Computed values

Formula, Symmetry, Case, Theory, Remark, Volume [Å³/atom], lab value
LiF, Fm-3m, -0.8% uniaxial strain along [001], DFT (LDA), -, 7, unstrained LiF (Fm-3m): volume 8.17 Å³/atom (diffraction)
GaAl2As3, P3m1, -, DFT-PBEsol, -, 23, -
HfZrTi₂S₈, P422, -, PET-MAD-S 1.6 (machine-learned potential), -, 20, -
Ba₄MgZr₅O₁₅, Cmmm, -, DFT (r2SCAN), -, 15, -
IrAl₃, R3̄m, -2.4% uniaxial strain along [1-100], DFT-PBEsol, -, 15, -
CoAgSi₂, Pmc2₁, -, MACE-MPA-0 (machine-learned potential), doubtful: it relaxed to a cell whose proportions differ from the given one's by over 8%, 14, -
MnFe2Ni3, P2/m, +3% biaxial strain in the (001) plane, DFT-PBE, -, 12, -
In₂PAs, R3m, -, MACE-MPA-0 (machine-learned potential), -, 28, -
Mg3Zn5S4Se4, Pm, -1.5% uniaxial strain along [010], MACE-MPA-0 (machine-learned potential), -, 23, -
NaSn₂As₂, R3̄m, +1.2% uniaxial strain along [1-100], PW91, -, 27, unstrained NaSn2As2 (R-3m): volume 25.55 Å³/atom (diffraction)
Ni, Fm-3m, -, DFT (LDA), -, 10, "volume 10.94 Å³/atom (293 K, diffraction)"
Pb₄SnS₃Te₂, I4mm, -, SevenNet-l3i5 (machine-learned potential), -, 30, -
CaMgCuS₃, P6̄2c, -, DFT-PBE, -, 21, -
CdScAlO4, R3m, -, DFT-PBEsol, -, 12, -
tetragonal zirconia, -, -2.4% biaxial strain in the (001) plane, rigid-ion Morse (force field), doubtful, 11, unstrained ZrO2 (P42/nmc): volume 11.16 Å³/atom (diffraction)
CdHgZnSe3, Imm2, -0.75% uniaxial strain along [100], MACE-MPA-0 (machine-learned potential), -, 28, -
tin, I4/mmm, -, DFT (r2SCAN), -, 37, "Sn (I41/amd): volume 27.06 Å³/atom (298 K, diffraction)"
Ga₄Al₄N₇As, Cm, -, DFT-PBEsol, -, 12, -
Cd₄HgS₅, Imm2, +1% biaxial strain in the (001) plane, Stillinger-Weber (force field), -, 25, -
Bi₄Sn, I4/mmm, -, MACE-MPA-0 (machine-learned potential), -, 31, -
SnGeSe4, I-4, -0.75% biaxial strain in the (001) plane, PET-OMat-S+D3(BJ) (machine-learned potential), doubtful: it relaxed to a cell whose proportions differ from the given one's by over 8%, 28, -
SnPbGe2, P-4m2, -1.5% biaxial strain in the (110) plane, optB86b-vdW, -, 31, -
NbSi₇C₈, P3m1, +1.5% biaxial strain in the (0001) plane, DFT-PBEsol, -, 11, -
SnTe2, Fd-3m, +3% biaxial strain in the (001) plane, PBE+D3(BJ), -, 32, -
strontium cerate, P3m1, -1% biaxial strain in the (0001) plane, PBEsol+U, -, 15, -
CaNi2Cr2O8, P1, -, PBE+U, -, 12, -
vanadyl phosphate, P4/nmm, -, DFT-PBEsol, -, 12, VPO5 (Pnma): volume 11.87 Å³/atom (diffraction)
Ti₂ZrTa₂Si₅, R3m, -, DFT-PBE, -, 17, -
ScSnGeSbSe5, P3m1, +1% biaxial strain in the (0001) plane, rVV10, -, 27, -
CuBiS2, P3m1, at 2 GPa, DFT-PBEsol, -, 22, CuBiS2 (Pnma) at ambient pressure: volume 21.81 Å³/atom (diffraction)
GeSi₂O₆, C222, -0.8% biaxial strain in the (001) plane, rigid-ion Morse (force field), -, 15, -
K₄HgP₂, R3̄m, -, PET-OMAD-S (machine-learned potential), -, 35, volume 35.78 Å³/atom (diffraction)